When WNb3S7Se (P3m1) (ε_biax = -0.5% in the (0001) plane) is calculated with PBE+D3(BJ), the volume is 18.5 Å³ per atom. When ordered PdNiGe0.5Si1.5 (Pm) (ε_biax = -0.75% in the (001) plane) is calculated with DFT (PBEsol), the volume is 13.5 Å³ per atom. When La5In3 (P6_3/mcm) is calculated with DFT (PBE) (remark: doubtful: it relaxed to a cell whose proportions differ from the given one's by over 8%), the electronic density of states near the Fermi level (within about 0.4 eV) is 1.532 states/eV per atom. We ran CHGNet 0.3.0+D3(BJ) (machine-learned potential) on antiperovskite Ca3SnO (+1.5% [001] uniaxial strain) (remark: without LO-TO splitting) and found that its highest-frequency Γ mode without LO–TO splitting is 203 cm-1. In experiments on Ge (Fd-3m), the volume is 22.63 Å³/atom (diffraction). When Ge-I is calculated with GFN1-xTB (tight binding), the volume is 24.4 Å³ per atom. When WNi (R-3m) is calculated with DFT (PBEsol), the cell length a is 2.675 angstrom, the c is 12.89 angstrom, the ρ is 15.12 g/cm³ and the ⟨dNN⟩ is 2.646 angstrom. Experimentally, VTe2 (P-3m1) has a = 3.689, c = 6.405 Å (CdI2 type). When 1T-VTe2 is calculated with PBE+D3(BJ), the cell length a is 3.576 angstrom, the c is 6.360 angstrom, the ρ is 7.216 g/cm³ and the ⟨dNN⟩ is 2.676 angstrom. When GeSi2N4 (Pm) (ε_biax = +1% in the (001) plane) is calculated with DFT (PBEsol), the theoretical Eg^dir is 3.461 eV. When Ca2In3As3 (P4mm) is calculated with SevenNet-l3i5 (machine-learned potential) (remark: without LO-TO splitting), the highest-frequency Γ mode without LO–TO splitting is 191 cm-1. When Cd2ZnS2Se (Imm2) (-3.6% [010] uniaxial strain) is calculated with DFT (PBEsol), the cell length a is 4.070 angstrom, the b lattice parameter is 11.72 angstrom, the c is 5.935 angstrom, the ρ is 5.083 g/cm³, the ⟨dNN⟩ is 2.399 angstrom and the shortest Zn–neighbor distance in the first coordination shell is 2.304 angstrom. We ran DFT (PBE) on SrAl4 (I4/mmm) (-3% [001] uniaxial strain) and found that its volume is 22.1 Å³ per atom. When PtNi2GeSi2 (Pm) (on the lattice of CoNi2GeSi2) is calculated with vdW-DF-cx, the electronic density of states near the Fermi level (within about 0.4 eV) is 0.264 states/eV per atom. We ran DFT-LDA on Al3P2As (P-3m1) (+3% biaxial strain parallel to (0001), zero out-of-plane strain) and found that its electronic density of states near the Fermi level (within about 0.2 eV) is 0.364 states/eV per atom. We ran PET-OMat-S+D3(BJ) (machine-learned potential) on ordered In0.25Ga0.75S (P3m1) and found that its B0 is 34 GPa. When Ga2Al2PSb3 (Pm) is calculated with DFT (PBEsol), the volume is 26.6 Å³ per atom. When unstrained CrTe (P63/mmc) is measured, the saturation moment per atom is 1.25 μB. When NiAs-type CrTe (P6_3/mmc) (-1% [11-20] uniaxial strain) is calculated with WC, the net spin moment is 1.97 μB per atom. We ran RPBE on Zr2CSi (Pmc21) and found that its theoretical VBM–CBM gap is 0.00 eV. When Zn8S7Se (Pm) (-1.5% uniaxial strain along [010]) is calculated with HSE06@PBE, the theoretical VBM–CBM gap is 2.80 eV. We ran DFT-LDA on CoZrH3 (Cmcm) (non-spin-polarized) and found that its theoretical VBM–CBM gap is 0.00 eV. When Pb4SSe3 (I4/mmm) is calculated with PET-OMAD-S (machine-learned potential), the volume is 27.8 Å³ per atom. Experimentally, MnSb (P63/mmc) has a volume of 21.42 Å³/atom (diffraction). We ran DFT (PBEsol) on MnSb (P6_3/mmc) and found that its volume is 18.8 Å³ per atom. When La2O2Se (P-3m1) (+1% [0001] uniaxial strain) is calculated with DFT (PBEsol), the hole effective mass mh* harmonically averaged over directions is 0.918 m₀, the strain energy is 0.775 meV atom⁻¹ and the uniaxial stress (tension positive) is 1.264 GPa. When BaMg2P2 (P-3m1) (ε_biax = +0.75% in the (0001) plane) is calculated with DFT (PBEsol) (remark: without LO-TO splitting), the highest-frequency Γ mode without LO–TO splitting is 302 cm-1. When ordered YSc0.5In0.5N2 (I4/mmm) is calculated with PBE0, the theoretical Eg^dir is 2.059 eV. We ran DFT (PBEsol) on HfNb (Pm-3m) and found that its electronic density of states near the Fermi level (within about 0.2 eV) is 1.886 states/eV per atom, its mean carrier speed at the Fermi energy is 4.330 10⁵ m/s and its structural energy difference relative to the C2/m form is -61.48 meV atom⁻¹. When VWO5 (Pmn2_1) is calculated with LAK (remark: doubtful: it includes the strain energy of another functional's geometry), the E_form is -2.48 eV atom⁻¹. When CsNaCl2 (R-3m) (-1.5% biaxial strain in the (0001) plane) is calculated with HSE06@PBE, the theoretical VBM–CBM gap is 5.89 eV. We ran revPBE on ordered PbS0.5Se0.5 (P4/mmm) and found that its volume is 29.7 Å³ per atom. We ran PET-OMat-S+D3(BJ) (machine-learned potential) on BaCu2PI (I4mm) and found that its lowest optical phonon frequency at Γ (imaginary shown as negative) is 34.07 cm-1. When HfWO5 (Pm) is calculated with mBJ (remark: doubtful), the electron band mass is 0.93 m₀. We ran AM05 on TaP (P-6m2) (using the MoP cell parameters) and found that its electronic density of states near the Fermi level (within about 0.2 eV) is 0.155 states/eV per atom and its mean carrier speed at the Fermi energy is 4.573 10⁵ m/s. When BN (P-6m2) (+4.5% biaxial strain parallel to (0001), zero out-of-plane strain) is calculated with r²SCAN+rVV10, the strain energy is 111.9 meV atom⁻¹ and the mean in-plane stress σ∥ (positive = tensile) is 41.53 GPa.